DFT results

Crystal & Space group & System & Method & Remark & Result & measured \\
\hline
Cu2As (100) & P4/nmm & film thickness 7.5 Å & r2SCAN+rVV10 & - & E_vac − E_F 5.01 eV & - \\
MgIn2Sb & Cm & (010) surface, 6.2 Å film & GGA-PBEsol & - & mean NN distance 2.913 Å; film thickness measured between the outermost atomic centers 4.619 Å; shortest interatomic distance d_min 2.834 Å & - \\
PbO-type FeTe & - & 2D sheet, 4-layer & optB88-vdW & - & E_vac − E_F 4.38 eV & FeTe (P4/nmm): work function = 4.43 eV (film, 10 layers, (001) face, UPS) \\
rock salt EuO & - & - & r²SCAN & doubtful & D(E) averaged from about 0.2 eV below to about 0.2 eV above E_F 0.561 states/eV per atom; degree of spin polarisation around E_F 82.21 % & - \\
ordered Al0.5In1.5S3 & R3 & Al-site Pb, 1 out of 4 & PBE0 & - & theoretical HOMO-LUMO energy gap ΔE_HL 0.722 eV; total spin moment per cell 1 μB; maximum atom-resolved spin moment 0.153 μB & - \\
hcp Au & - & neutral vacancy, supercell of 36 atoms & GGA-PBEsol & - & D(E) averaged from about 0.4 eV below to about 0.4 eV above E_F 0.251 states/eV per atom & - \\
chalcopyrite ZnSnAs2 & - & - & GGA-PBEsol & - & volume 25.0 Å^3/atom & volume = 25.04 Å³/atom (diffraction) \\
Ti2CO2 (100) & I-4m2 & film thickness 6.5 Å & LDA & - & E_vac − E_F 4.09 eV & - \\
YScB4 & Immm & - & GGA-PBE & - & theoretical E_gap 0.00 eV & - \\
TiNiSi (110) & F-43m & film thickness 5.9 Å & LDA & - & E_vac − E_F 4.28 eV & - \\
WCrB8 & C2/m & neutral B vacancy (site 3 of 4), supercell of 30 atoms & GGA-PBE & - & mean outward NN displacement Δr around the defect -0.012 Å; maximum host-atom displacement 0.074 Å & - \\
InGa2As3 & Cmc21 & - & GGA-PBE & doubtful: so small a gap may close between the k-points & theoretical E_gap 0.06 eV & - \\